Calculated properties

CaZn4SeTe4 (Imm2, No. 44) by r2SCAN -> formation energy per atom -0.78 eV atom⁻¹
TiNiCuAl (F-43m, No. 216), -0.5% (001) biaxial strain by PBEsol -> lowest optical-branch frequency at the BZ center (negative for an imaginary mode) 132.7 cm⁻¹
Sc2Au2CuAg (I4/mmm, No. 139) by N12 -> average volume per atom 17.3 Å³ per atom
Sn2GePb5 (Pm, No. 6), +4.5% (001) biaxial strain by HSE06 -> average volume per atom 40.0 Å³ per atom
Pd5Sn (R32, No. 155) by PET-OMat-S (machine-learned potential) (remark: without LO-TO splitting) -> highest Γ-point phonon frequency 189 cm⁻¹
Sr3InO (Pm-3m, No. 221), lattice fixed to that of Ba3InO by HSE06 -> density of states within about 0.2 eV of the Fermi energy 0.641 states/eV per atom
MnZnCl2 (C2/m, No. 12), lattice fixed to that of MnHgCl2 by WC -> largest local spin magnetic moment μ_spin 4.266 μ_B
GeSiCSn (Cc, No. 9), external pressure of 2.5 GPa by HSE06 -> average volume per atom 17.4 Å³ per atom
LiGePSe (R3m, No. 160) by PBEsol (remark: without LO-TO splitting) -> highest Γ-point phonon frequency 433 cm⁻¹
VTiRh6 (P4/mmm, No. 123) by optB86b-vdW -> density of states within about 0.2 eV of the Fermi energy 0.686 states/eV per atom
Rh2PtSn (P4/mmm) by PBEsol -> resistivity ρ at 300 K 19.8 μΩ·cm
GaSnSe (C2/m, No. 12) by LDA -> density of states within about 0.4 eV of the Fermi energy 0.289 states/eV per atom
V3SnO8 (Immm, No. 71) by r2SCAN -> average volume per atom 10.4 Å³ per atom
Pb5Se4Te (R-3m), at 2 GPa by LAK -> theoretical smallest direct gap 0.950 eV
RhPt2Zn (I-4m2, No. 119) by HSE06 -> formation energy per atom -0.32 eV atom⁻¹
Zr4TiNb3Ge4 (I-42m) by PET-MAD-S 1.6 (machine-learned potential) -> average volume per atom 18.7 Å³ per atom
rock-salt ScS (Fm-3m) by r2SCAN -> unit-cell edge length a 5.217 Å, theoretical density 3.604 g/cm3, mean nearest-neighbour (NN) spacing 2.608 Å, average bond length from S to its 6 closest atoms 2.608 Å; vs measured: a = 5.192 Å (Guinier powder X-ray diffraction), density = 3.66 g/cm³ (x-ray)
PdNi2Zn3 (P4/mmm, No. 123) by HSE06 -> density of states within about 0.4 eV of the Fermi energy 0.251 states/eV per atom
copper(II) sulphide (P42/mmc, No. 131) by LDA -> density of states within about 0.4 eV of the Fermi energy 0.375 states/eV per atom
FrRbAg2Te2 (P-3m1, No. 164) by PET-MAD-S 1.6 (machine-learned potential) -> lowest optical-branch frequency at the BZ center (negative for an imaginary mode) 32.12 cm⁻¹
Ta2S5 (Cmmm, No. 65) by HISS (remark: without LO-TO splitting) -> highest Γ-point phonon frequency 416 cm⁻¹
SrCaAu2Al2 (P-3m1, No. 164) by PBEsol -> density of states within about 0.2 eV of the Fermi energy 0.633 states/eV per atom, G_VRH 26.13 GPa, polycrystalline Young's modulus (Hill) 68.33 GPa, C11 118.4 GPa, C12 49.96 GPa, C13 44.55 GPa
Nb2VMo (F-43m, No. 216) by RPA@r²SCAN -> formation energy per atom -0.02 eV atom⁻¹
2H-molybdenum(IV) telluride, uniaxial [0001] strain of -1.5% by DD-r²SCANH -> theoretical smallest direct gap 1.309 eV; vs measured: unstrained MoTe2 (P63/mmc): smallest direct gap = 1.03 eV (room-temperature photoluminescence)